First-principles data

KRbAs<sub>2</sub>F<sub>12</sub> in P-1, Ge<sub>As</sub>, substitution level 1/4; r2SCAN (remark: doubtful: it includes the strain energy of another functional's geometry); energy of substitution: 1.83 eV
Ge4H, sheet, with Br for the outermost H; HSE06; E<sub>vac</sub> − E<sub>VBM</sub>: 5.87 eV
orthorhombic GeS in Pnma, sheet, 3 layers; LDA; E<sub>vac</sub> − E<sub>VBM</sub>: 5.01 eV; vs measured: GeS (orthorhombic (GeS-type, Pnma)): ionisation energy 5.7 eV (photoemission)
boron nitride in P-6m2, S<sub>N</sub> (site 1 of 2), substitution level 1/18; r2SCAN; total spin moment per cell: 1 μ_B; largest local spin magnetic moment μ<sub>spin</sub>: 0.121 μ_B
calcium sulfide in R-3m, V<sub>S</sub><sup>0</sup>, (111) biaxial strain ε = +1.2%, 32-atom cell, Ca-rich limit; PET-OMat-S+D3(BJ) (machine-learned potential); E<sub>f</sub>: 0.58 eV
PbSbAsO<sub>6</sub>(11-20) slab in P312, 10.4 Å thick film; HSE06@PBE; calculated min. direct gap: 3.879 eV
In4HfGeSi2O14 in Cm; r2SCAN; enthalpy of formation: -2.42 eV per atom
aluminum arsenide, (110)-oriented slab, roughly 12 Å in thickness, outermost As sites occupied by P; PBE0@PBE; calculated electronic band gap: 2.34 eV
ordered Hf<sub>0.5</sub>Zr<sub>0.5</sub>Cl<sub>4</sub> in P2; PBE+D3(BJ); ρ: 3.312 g/cm3; average nearest-neighbor distance ⟨d<sub>NN</sub>⟩: 2.389 Å; a-axis length: 6.209 Å; lattice constant c: 6.343 Å; conventional unit-cell parameter β: 108.6 °; average bond length from Hf to its 6 closest atoms: 2.484 Å
ZrCs<sub>2</sub>PAs in Immm; PBE; mean atomic volume: 41.4 A^3/atom
Ti3NbSi8 in Cm, Hf substituting for Ti (site 1 of 2), 1 in 6; AM05 (remark: doubtful: it includes the strain energy of another functional's geometry); energy of substitution: 0.29 eV
Bi<sub>2</sub>Sb<sub>4</sub>Se<sub>3</sub>Te<sub>6</sub> in C2/m, 2D form, 1-layer; PBE+D3(BJ); E<sub>vac</sub> − E<sub>VBM</sub>: 5.05 eV